Simulation summary

* KNaMgSnSe4 (P-42c): r2SCAN+rVV10 area-averaged γ of the equilibrium crystal shape (ECS) 0.39 J m-2, fraction of the Wulff shape covered by the predominant {hkl} family 46 %, flatness of the equilibrium crystal shape 1, equilibrium crystal shape (ECS) elongation 2.15, sphericity of the Wulff shape 0.87, formation energy of a 5 nm nanoparticle -1.023 eV atom⁻¹
* SbO(PO4) (C2/c): DD-RSH-CAM with spin-orbit coupling calculated bandgap difference (lowest direct − fundamental, DD-RSH-CAM) 0.00 eV
* B2S3 (P-62c): optB86b-vdW volume 21.2 Å³ per atom [measured: B2S3 (P21/c): volume = 20.04 Å³/atom (diffraction)]
* Cs1 H2 Rb1 S1 Se1 (P2$_{1}$/m, no. 11): HSE06 calculated electronic band gap 3.90 eV
* H2 O6 S1 Ti1 (P$\bar{1}$, no. 2): GW (G₀W₀@r2SCAN) calculated electronic band gap 5.82 eV
* SmLuO2I2 (P4mm): r²SCAN B$_{0}$ 27 GPa
* Ge1 Pb1 Y1 (Cmcm, no. 63): r²SCAN theoretical density 8.08 g/cm^3, E$_{coh}$ 4.19 eV atom⁻¹, N(E$_{F}$) 0.386 per eV per atom
* Al2 As3 Ga1 (P3m1, no. 156): r2SCAN+rVV10 formation energy per atom -0.55 eV atom⁻¹
* Ga7 In1 O12 (P$\bar{1}$, no. 2): HSE06 volume 10.9 Å³ per atom
* LuTiO$_{3}$ perovskite: r2SCAN+U magnetization M 0.20 Bohr magnetons per atom
* F32 Li1 Pa4 Tl11 (P1, no. 1): PBE0 formation energy per atom -3.03 eV atom⁻¹
* schafarzikite-type CoAs$_{2}$O$_{4}$, O self-interstitial: r2SCAN+U binding energy E$_{b}$ of one inserted O atom 1.03 eV, effective volume of one added oxygen atom 3.3 Å3, ΔM$_{tot}$ of the cell on adding one O atom 0.00 μ_B, unsigned volume change induced by one extra oxygen atom 3.3 Å3
* Pd3In2P (Cmcm), (010) surface: RPBE adsorption energy of intact H$_{2}$O (RPBE) -0.24 eV
* MnGeF8 (C2/m): r2SCAN+rVV10 theoretical density 4.09 g/cm^3, E$_{coh}$ 4.03 eV atom⁻¹
* Hf11 N40 Ta1 Zn19 Zr8 (Cm, no. 8): r²SCAN formation energy per atom -1.12 eV atom⁻¹
* B2 Mn4 Ru1 Si1 (I4/mcm, no. 140): r²SCAN formation energy per atom -0.36 eV atom⁻¹
* Fe6 Re5 W2 (R$\bar{3}$m, no. 166): r²SCAN volume 13.2 Å³ per atom
* Fe2 O16 Rb2 Si5 Sn1 (P1, no. 1): r2SCAN+U volume 15.7 Å³ per atom
* Ta24Os5Ir3 (Im-3), (312) surface: GGA-PBEsol surface formation energy 3.27 J m-2
* Ni1 O24 Ti11 (Pmmm, no. 47): r²SCAN magnetization M 0.00 Bohr magnetons per atom
* Mg1 O6 Ta2 (P321, no. 150): r²SCAN formation energy per atom -3.11 eV atom⁻¹
* Y5W6O26 (P-1): r2SCAN+U formation energy per atom -2.79 eV atom⁻¹
* BiGa2S4 (P4/nnc), (100) surface: r²SCAN surface formation energy 0.27 J m-2
* K3Nb3O6(BO3)2 (Pmc21), (100) surface: r²SCAN surface formation energy 1.09 J m-2
* Ca5 O24 Tc6 (C2, no. 5): r²SCAN formation energy per atom -2.14 eV atom⁻¹
* Zr3N (P6322): LDA B$_{0}$ 148 GPa
* tetragonal InTe: r2SCAN+rVV10 volume 32.0 Å³ per atom [measured: InTe (Fm-3m): volume = 29.22 Å³/atom (diffraction)]
* Be6 Hg32 Li1 Mo1 Se40 (P$\bar{4}$, no. 81): r2SCAN+rVV10 modulus of rigidity (G) 15 GPa, modulus of elasticity 42 GPa
* Hf6 N2 Po1 (C222$_{1}$, no. 20): r²SCAN (remark: with spin-orbit coupling) decomposition energy (negative if stable) 111 meV per atom
* Hf15 O32 W1 (P1, no. 1): HSE06 calculated electronic band gap 2.70 eV
* As1 Pt1 Sc2(010) surface (Cmcm, no. 63): the study of adsorption in HSE06+D4 (starting from r2SCAN's structures) oxygen adsorption energy E$_{ads}$ at the HSE06-D4 level 0.02 eV
* Rb4AsCl3 (P21), (20-1) surface: r2SCAN+rVV10 surface formation energy 0.20 J m-2